[DFT-r2SCAN] Mg₃La₂Ge₃ (No. 62): V/N = 25.2 Å3/atom
[DFT-r2SCAN] Ga₄PdCr₆ (001) surface (No. 123): specific surface energy = 1.16 J/m2
[DFT-PBEsol] Cu2MnAl-type GaCrFe₂: shear modulus μ = 109 GPa, E-modulus = 286 GPa
[DFT-r2SCAN] Mn₆Cr₂Ti₃Zr (101̄2) surface (No. 156): specific surface energy = 2.17 J/m2
[r2SCAN+rVV10] Be₄ZnTe₅ (No. 5): E_f = -0.47 eV atom⁻¹
[r2SCAN+U] CrVO4 (P2/c): density = 4.81 g/cc, energy above the lowest-energy combination of other phases = 46 meV per atom
[DFT-r2SCAN] MoScO₂ (No. 2): density = 5.61 g/cc, energy above the lowest-energy combination of other phases = 97 meV per atom, E_coh = 6.54 eV atom⁻¹, density of states at the Fermi level = 0.18 per eV per atom
[r2SCAN+U] Ga₂In₂FeZnO₇N (No. 8): V/N = 11.6 Å3/atom
[DFT-r2SCAN] Mo3GaC2 (P-6m2): density = 8.73 g/cc, energy above the lowest-energy combination of other phases = 76 meV per atom, E_coh = 5.92 eV atom⁻¹, density of states at the Fermi level = 0.46 per eV per atom
[DFT-r2SCAN] Co₄Fe₉ (No. 87): bulk modulus = 193 GPa
[DFT-r2SCAN] Ba2CuTaTe5 (Pm): maximum atomic magnetic moment μ_max = 0.49 μB, magnetization = 0.00 T, abs(P(EF)) = 0.00 %
[DFT-r2SCAN] tetragonal BiCoO3 (P4mm): E_f = -1.26 eV atom⁻¹
[derived from diffusion Monte Carlo on cohesion (with LDA's fixed nodes) and from the RPA on formation and cohesion (on r2SCAN's orbitals)] strontium dicarbide (No. 12): cohesive-energy deficit in the random-phase approximation (RPA) = 0.33 eV atom⁻¹
[DFT-r2SCAN] Ti4GaN2 (Cmcm): density = 5.56 g/cc, energy above the lowest-energy combination of other phases = 31 meV per atom, E_coh = 5.83 eV atom⁻¹, density of states at the Fermi level = 0.43 per eV per atom
[r2SCAN+rVV10] Ca3InSbTe3 (Pm-3m), (210) surface: specific surface energy = 0.60 J/m2
[DFT-r2SCAN] Ga₂ZnSiN₄ (No. 31): V/N = 10.8 Å3/atom
[DFT-HSE06] trititanium pentoxide (No. 15): computed band-gap energy = 1.92 eV; vs lab value: Ti3O5 (C2/m): band gap = 0.3 eV (single crystal, 295 K, onset of optical conductivity from polarized reflectivity)
[GW (G₀W₀@r2SCAN)] KAgF4 (Cmcm), start: r²SCAN: computed band-gap energy = 6.50 eV
[DFT-r2SCAN] Ti2MnFeRuCu (Pmm2): V/N = 13.7 Å3/atom
[DFT-r2SCAN] Ca2TaTe4 (P-1): V/N = 32.0 Å3/atom
[derived from r2SCAN and from the RPA on formation and cohesion (on r2SCAN's orbitals)] Zr₈C₄N₃ (No. 12): abs(ΔEf(RPA) − ΔEf(DFT)) = 0.04 eV atom⁻¹
[DFT-r2SCAN] MnFe₂Si (110) surface (No. 225): specific surface energy = 2.29 J/m2
[DFT-r2SCAN] Ti₈C (211) surface (No. 225): specific surface energy = 2.13 J/m2
[r2SCAN+rVV10] Sn9S19 (R3m), no spin: density = 3.82 g/cc, E_coh = 3.64 eV atom⁻¹
[r2SCAN+rVV10] Bi₃BaTe₃IF₄ (No. 156): E_f = -1.61 eV atom⁻¹
[DFT-r2SCAN] SnNiTe (No. 198): density = 8.03 g/cc, energy above the lowest-energy combination of other phases = 50 meV per atom, E_coh = 3.60 eV atom⁻¹, density of states at the Fermi level = 0.27 per eV per atom
[DFT-r2SCAN] In₄YN₅ (No. 160): E_f = -0.42 eV atom⁻¹
[PET-MAD, by classical dynamics at 300 K] TiVSi4 (P6422), temperature: 1600: linear CTE at 300 K (MD, universal potential) = 13.1 ppm/°C
[r2SCAN+rVV10] IrTh₃O₄H₄ (No. 123) (remark: the magnetic order is undecided): total magnetic moment per atom = 0.04 μB per atom
[DFT-r2SCAN] ZnZr₆O (No. 2): E_f = -0.76 eV atom⁻¹
[DFT-r2SCAN] AlTi₈C₄ (310) surface (No. 87): specific surface energy = 2.21 J/m2
[DFT-r2SCAN] calcium nitride fluoride (No. 166): V/N = 15.3 Å3/atom